| Compound | Symmetry | System | Method | Result | observed |
|---|---|---|---|---|---|
| orthorhombic CoFe₂Ni | Pmmm | +3% biaxial strain in the (100) plane, other dimensions held | EAM (force field) | energy relative to the unstrained cell 19.76 meV/atom; mean in-plane stress, positive in tension 8.654 GPa | - |
| hexagonal Hg₂La | P6/mmm | -3% biaxial strain in the (0001) plane, other dimensions held | r2SCAN meta-GGA | density of states within about 0.2 eV of the Fermi level 0.737 states/eV per atom; mean Fermi velocity 4.728 10⁵ m/s; energy relative to the unstrained cell 29.33 meV/atom; mean in-plane stress, positive in tension -6.511 GPa | - |
| CuMnSe2 | R-3m | - | SevenNet-0 (machine-learned potential) | energy of formation -0.2 eV/atom | - |
| monoclinic Cr₃W₄ | C2/m | - | MACE-MPA-0 (machine-learned potential) | energy of formation 0.1 eV/atom | - |
| monoclinic CaCu₂S₄Zr | Pc | +2.4% biaxial strain in the (100) plane | DFT (PBEsol) | longest distance from Zr to its first shell of neighbours 2.958 Å; strain normal to the (100) plane -2.287 % | - |
| rock-salt SnTe | - | -1% biaxial strain in the (001) plane | LAK | computed smallest direct gap 0.295 eV | unstrained SnTe (Fm-3m): band gap 0.18 eV |
| K2NaAlAs2 | Ibam | - | HSEsol | computed band gap 1.6 eV | - |
| rhombohedral Cl₄LiN₄Zr₄ | R3̄m | +0.75% biaxial strain in the (0001) plane | DFT-LDA | computed band gap 0.0 eV | - |
| Ca2SbTaO6 | I4/m | - | DFT (PBEsol) | hole mass (harmonic mean over directions) 0.395 m_e | - |
| monoclinic Cl₄Ti | P2/c | -2.4% biaxial strain in the (001) plane, other dimensions held | PBE+D3(BJ) | energy relative to the unstrained cell 3.950 meV/atom; mean in-plane stress, positive in tension -0.841 GPa | - |
| FeSi-type RuSi | - | - | DFT (PBE) | lowest optical phonon at the zone centre (negative if imaginary) 159.1 cm⁻¹ | - |
| hexagonal S₂Se₂VW | P6̄m2 | - | PBE+D3(BJ) | lattice constant a 3.217 Å; lattice constant c 12.10 Å; density 6.994 g/cm³; mean distance to the nearest neighbour 2.443 Å; shortest distance from S to its first shell of neighbours 2.361 Å; longest distance from S to its first shell of neighbours 2.361 Å | - |
| TiVS4 | P-3m1 | - | DFT-LDA | net moment 0.0 μB/atom | - |
| trigonal Cd₄S₇SeZn₄ | P3m1 | - | optB88-vdW | hole mass (harmonic mean over directions) 0.401 m_e | - |
| rhombohedral PbSe₂Zn | R3̄m | - | SevenNet-0 (machine-learned potential) | lowest optical phonon at the zone centre (negative if imaginary) -61.29 cm⁻¹ | - |
| WC-type NNb | - | - | DFT (PBE) | volume 11 Å³/atom | volume 10.44 Å³/atom (diffraction) |